DFT results

| Crystal | Symmetry | System | Method | Remark | top zone-centre optical mode [cm-1] | experimental value |
|---|---|---|---|---|---|---|
| monoclinic Mg1 S1 Se3 Zn3 | Cm, monoclinic | - | DFT-r2SCAN | without LO-TO splitting | 341 | - |
| monoclinic Nb2 Ta2 Ti1 | C2/m, monoclinic | - | DFT-PBEsol | without LO-TO splitting | 186 | - |
| tetragonal B1 Ga4 P5 | I-4, tetragonal | - | DFT-r2SCAN | without LO-TO splitting | 631 | - |
| rhombohedral Cd2 Hg1 Mg1 O4 | R3m, rhombohedral | - | PET-OMat-S (machine-learned potential) | without LO-TO splitting | 551 | - |
| gamma-TiAl | P4/mmm | - | DFT-r2SCAN | without LO-TO splitting | 317 | - |
| ilmenite magnesium titanate | - | uniaxial [1-100] strain of -1.2% | DFT-r2SCAN | without LO-TO splitting | 722 | unstrained MgTiO3 (R-3): highest zone-centre phonon 714 cm⁻¹ (powder, 293 K, Raman spectroscopy) |
| trigonal Cu1 La1 S2 | P3m1, trigonal | +2.25% shear deformation between [0001] and [1-100] | DFT-HSE06 | without LO-TO splitting | 311 | - |
| trigonal Ba3 S2 Se1 | P-3m1, trigonal | - | DFT-PBEsol | without LO-TO splitting | 228 | - |
| tetragonal Hf1 Nb1 O4 | I-4m2, tetragonal | - | AM05 | without LO-TO splitting | 612 | - |
| D03 Cu3Al | - | uniaxial [111] strain of +0.75% | PET-OMat-S (machine-learned potential) | without LO-TO splitting | 286 | - |
| blue gold (AuIn2) | - | uniaxial [111] strain of +0.8% | DFT-r2SCAN | without LO-TO splitting | 118 | - |
| cubic hydrogen | Pa-3, cubic | at p = 2 GPa | HSE06+D3 | without LO-TO splitting | 4368 | H2 (P63/mmc) at ambient pressure: highest zone-centre phonon 4150 cm⁻¹ (coherent Raman spectroscopy of the Q1(0) vibron) |